Calculated properties

When CeNbO4 [C2/c] is calculated with HSE06 (remark: doubtful), the calculated band gap Eg is 1.77 eV. In experiments on it, the optical gap is 3.25 eV (from a fit with excitons, not a Tauc plot, at room temperature, by diffuse reflectance, on a powder).
When monoclinic Al3Ga4In3P4Sb6 [Cm] (6 GPa) is calculated with PBEsol, the average volume per atom is 24.6 Å3/atom.
We ran HSE06 on monoclinic Cl4Cu4I2RbTl [Pm] and found that its calculated band gap Eg is 3.61 eV.
When rhombohedral AlCo2Cu5 [R-3m] is calculated with PBEsol+DMFT, the largest persistent d-electron local moment in the paramagnet is 0.948 μ_B, the largest unscreened (instantaneous) d-shell local moment is 1.639 μ_B and the effective mass enhancement is 2.530.
We ran HSE06+D3 on trigonal ClPTe [P3m1] (in the TeAsCl lattice) and found that its calculated band gap Eg is 1.46 eV.
We ran r²SCAN on chalcopyrite AlCuS2 ((110) plane strained biaxially by -2%) and found that its photon energy at which the absorption coefficient reaches 10 μm⁻¹ is 3.437 eV, its reflectivity at 589 nm is 20.77 %, its n at 589 nm is 2.675, its k at 589 nm is 0.000, its n at 193 nm is 2.630 and its k at 193 nm is 1.016. Measurements on unstrained AlCuS2 (chalcopyrite, I-42d) find a refractive index of 2.4.
We ran PBEsol on PdNi2 [C2/m] and found that its average volume per atom is 11.9 Å3/atom.
When Lu4ScGa5 [P4/mmm] is calculated with PBEsol, the D(E) averaged from about 0.2 eV below to about 0.2 eV above EF is 0.442 states/eV per atom.
When monoclinic Ag3Se4Zr [Pc] is calculated with optB88-vdW, the D(E) averaged from about 0.4 eV below to about 0.4 eV above EF is 0.406 states/eV per atom.
We ran r²SCAN on La6As2SbBi3 [C2/m] (+2% biaxial strain in the (010) plane, other dimensions held) and found that its ⟨dNN⟩ is 3.232 Å, its minimum distance from Bi to its nearest neighbors is 3.291 Å and its longest Bi–X distance (X = first-shell neighbor) is 3.401 Å.
When trigonal AsGa2In2Sb3 [P3m1] is calculated with LDA, the average volume per atom is 29.6 Å3/atom.
We ran PBEsol on orthorhombic Co4Ir2MoTa [Cmmm] and found that its formation energy is -0.28 eV atom⁻¹.
We ran PET-OMAD-S (machine-learned potential) on tetragonal Cu2MgPbSe4 [I-4] (remark: without LO-TO splitting) and found that its highest Γ-point phonon frequency is 272 cm⁻¹.
When tetragonal Ba3Ni2O6 [I4/mmm] is calculated with LDA, the D(E) averaged from about 0.4 eV below to about 0.4 eV above EF is 0.729 states/eV per atom, the spin polarisation in the vicinity of the Fermi level is -0.92 % and the max. atomic spin moment ms is 0.292 μ_B.
When trigonal GePb2Pd9 [P-3m1] is calculated with r²SCAN, the D(E) averaged from about 0.4 eV below to about 0.4 eV above EF is 0.445 states/eV per atom.
When cubic BiRhSe [P2_13] ((111) plane strained biaxially by +3%) is calculated with HSE06, the length of lattice vector a is 6.371 Å, the density is 10.06 g/cc, the ⟨dNN⟩ is 2.603 Å, the minimum distance from Se to its nearest neighbors is 2.542 Å, the longest Se–X distance (X = first-shell neighbor) is 2.762 Å and the relative change in the (111) interplanar spacing is -2.350 %. In experiments on unstrained BiRhSe (P213), a = 6.283 Å. In experiments on unstrained BiRhSe (pyrite type, P213), the density is 10.47 g/cm³ (298 K, ordered, X-ray density).